Within r²SCAN, In4NP3 (R3m, rhombohedral) (+2% (0001) biaxial strain) (remark: without LO-TO splitting) is found to have a top zone-centre optical mode of 502 cm^-1. Within GGA-PBEsol, Hf3CB2 (I4/mmm, tetragonal) (remark: without LO-TO splitting) is found to have a top zone-centre optical mode of 570 cm^-1. zinc metavanadate (Amm2, orthorhombic) was studied in GGA-PBEsol (remark: without LO-TO splitting), where its top zone-centre optical mode equals 1063 cm^-1. As measured, ZnV2O6 (C2/m) has a highest zone-centre phonon of 914 cm⁻¹ (powder, Raman). IrMo2Si3 (P4/mmm, tetragonal) (+3% (110) biaxial strain) was studied in HSE06 (remark: without LO-TO splitting), where its top zone-centre optical mode equals 367 cm^-1.